Computed values

BaZnO2 (100) surface (#62), 9.0 Å film by DFT-PBEsol -> ionization energy 3.16 eV
IrSF (P3m1), sheet, 2 layers by HISS (remark: doubtful) -> ionization energy 6.38 eV
InHBr (C2/m), (001) surface, 17.9 Å film by DFT-PBEsol -> ionization energy 5.12 eV
MgHgS2 (110) surface (#26), 10.6 Å film by DFT-HSE06 -> ionization energy 6.68 eV
CsAlCl4 (100) surface (#62), 5.8 Å film by HISS -> ionization energy 9.05 eV
CsHgInCl6 (P312), (11-20) surface, 6.8 Å film by DFT-r2SCAN -> ionization energy 7.80 eV
CsCNSe (010) surface (#62), 12.7 Å film by WC -> ionization energy 5.07 eV
Cu2SnS3 (010) surface (#43), 17.1 Å film by DFT-PBEsol -> ionization energy 4.85 eV; vs experiment: Cu2SnS3 (Cc): ionisation energy 5.18 eV (powder, photoemission yield spectroscopy)
Ca3Sc2HfAs6 (010) surface (#12), 11.8 Å film by DFT-PBEsol -> ionization energy 4.10 eV
Zn2ZrF8 (001) surface (#12), 12.8 Å film by DFT-HSE06 -> ionization energy 9.90 eV
CdAlSbSe (11-20) surface (#160), 6.5 Å film by DFT-r2SCAN -> ionization energy 5.47 eV
In2Ga2STe5 (010) surface (#8), 8.3 Å film by DFT-r2SCAN -> ionization energy 5.63 eV
Cs2MnSnTe4 (001) surface (#70), 19.0 Å film by DFT-HSE06 -> ionization energy 4.77 eV
VBiO3 (100) surface (#62), 11.2 Å film by DFT-HSE06 (remark: doubtful: this k-mesh is coarse for a metal) -> ionization energy 4.93 eV
K2CuNbS4 (100) surface (#70), 5.5 Å film by DFT-r2SCAN -> ionization energy 4.15 eV
Pb3Sn2SeTe4 (110) surface (#139), 9.5 Å film by optB88-vdW -> ionization energy 4.59 eV